Computed values

Ti2CO [P4/mmm] was studied in WC, where its atomic volume equals 9.7 Å³/atom.
CsRb2Ag3As2 [R-3m] was studied in HSE, where its atomic volume equals 31.9 Å³/atom.
MgZrTiO₅ [#12] was studied in rMS-RPBEl, where its atomic volume equals 12.8 Å³/atom.
Cd2TeSe [P-4m2] was studied in GGA-PBEsol, where its atomic volume equals 30.9 Å³/atom.
Within r²SCAN, Ti₂NbMoC₄ [#166] is found to have an atomic volume of 10.4 Å³/atom.
TaCo₃ [#139] was studied in r²SCAN, where its atomic volume equals 11.7 Å³/atom. As measured, TaCo3 (Pm-3m) has a volume of 12.36 Å³/atom (diffraction).
Within HSE06+D3, ScSb₃Se₄TeS [#6] is found to have an atomic volume of 27.6 Å³/atom.
Within EAM (force field), Pt₄AuCu [#123] is found to have an atomic volume of 14.7 Å³/atom.
Within PET-OMat-S (machine-learned potential), SrAu2SiSe4 [I222] is found to have an atomic volume of 27.6 Å³/atom.
Pd₄Te [#114] was studied in GGA-PBEsol, where its atomic volume equals 16.7 Å³/atom.
Within GGA-PBEsol, Co₆Fe₃AlIn₂ [#71] is found to have an atomic volume of 12.2 Å³/atom.
Within DFT-LDA, BiSbSi2O7 [C2] is found to have an atomic volume of 13.1 Å³/atom.
V3Se4 [C2/m] was studied in r²SCAN, where its atomic volume equals 18.2 Å³/atom. Measurements on it find a volume of 18.24 Å³/atom (diffraction).
MnCo₄Ni₂ [#8] was studied in GGA-PBEsol, where its atomic volume equals 10.3 Å³/atom.
Within MACE-MPA-0 (machine-learned potential), Cu2HgSnSeS3 [Cm] is found to have an atomic volume of 22.8 Å³/atom.
Within HSE, Ba₃SbClBr₂ [#123] is found to have an atomic volume of 43.8 Å³/atom.
Within HSE, RbNbAsO₅Cl [#129] is found to have an atomic volume of 19.6 Å³/atom.
Within r²SCAN, Rb3ScF6 [Fm-3m] is found to have an atomic volume of 19.8 Å³/atom.
Within GGA-PBEsol, YAg2GaAl [P4/nmm] is found to have an atomic volume of 19.2 Å³/atom.
Ta3Ni2 [I4/mmm] was studied in GGA-PBEsol, where its atomic volume equals 14.8 Å³/atom.
Within PET-OMAD-S (machine-learned potential), Ta₂NbW₃Al₂ [#5] is found to have an atomic volume of 16.1 Å³/atom.
Pd₂CuIn₃ [#123] was studied in HSEsol, where its atomic volume equals 16.8 Å³/atom.
Within r²SCAN, In₄Bi₂SeS [#22] is found to have an atomic volume of 27.3 Å³/atom.
Within r²SCAN, Zr₂TiNi [#123] is found to have an atomic volume of 18.1 Å³/atom.